Computed values

* ScZn2SbO6 (R3), +1.2% uniaxial strain along [0001]: DFT-r2SCAN a-axis lattice constant 5.214 Å, c-axis lattice parameter 14.21 Å, density 5.859 g/cc, mean nearest-neighbor separation 1.992 Å, minimum distance from Sc to its nearest neighbors 2.068 Å, longest center-to-vertex distance in the Sc coordination polyhedron 2.165 Å
* Fr2CdH4 (I4/mmm), on the lattice of Fr2MgH4: DD-r2SCANH calculated bandgap energy 3.27 eV
* NaScO2 (R3m): DFT-PBEsol volume per atom 11.9 A^3/atom [measured: NaScO2 (R-3m): volume 11.77 Å³/atom (diffraction)]
* zinc germanium dinitride (ZnGeN2) (R-3m): HLE17 effective mass of electrons 0.33 mₑ
* half-Heusler TiPtGe (F-43m), +2% uniaxial strain along [001]: PET-OMat-S (machine-learned potential) (remark: without LO-TO splitting) top zone-centre optical mode 234 cm⁻¹
* Cu2CdGeSe3Te (Cm), -1% uniaxial strain along [010]: DFT-r2SCAN lowest Γ-point phonon frequency excluding acoustic modes (imaginary reported as negative) 45.66 cm⁻¹
* β-beryllium monoxide: HSE06+BSE binding energy of the first direct exciton 0.742 eV, index of refraction at 589 nm (excitons included) 1.753 [measured: BeO (bromellite, P63mc): refractive index 1.728 (single crystal, birefringent); BeO (wurtzite, P63mc): exciton binding energy 175 meV]
* InAl3AsSb3 (P3m1), on the lattice of InGa3AsSb3: DFT-r2SCAN mean nearest-neighbor separation 2.614 Å, mean Al-site bond distance (CN = 4) 2.626 Å
* CaAlLaGa (F-43m): DFT-PBEsol (remark: without LO-TO splitting) top zone-centre optical mode 215 cm⁻¹
* TiZrSSe3 (P3m1): BEEF-vdW calculated lowest direct bandgap 0.784 eV
* Sc2Ni2Si (Immm): DFT-PBEsol (remark: without LO-TO splitting) top zone-centre optical mode 391 cm⁻¹
* BaInSi2Ge (Imm2): r2SCAN+D3(BJ) electronic density of states near the Fermi level (within about 0.2 eV) 0.325 states/eV per atom
* B3As2Sb (P3m1), -0.75% biaxial strain in the (10-10) plane: B3PW91 calculated bandgap energy 1.77 eV
* AgC2Se2O6F6 (P-1): DFT-r2SCAN (remark: doubtful: it includes the strain energy of another functional's geometry) formation enthalpy -0.99 eV/atom
* Pd6InSb (P-6m2): DFT-r2SCAN volume per atom 16.1 A^3/atom
* 2H-tungsten(IV) sulfide: PET-OMAD-S+D3(BJ) (machine-learned potential) volume per atom 16.5 A^3/atom [measured: volume 17.68 Å³/atom (diffraction)]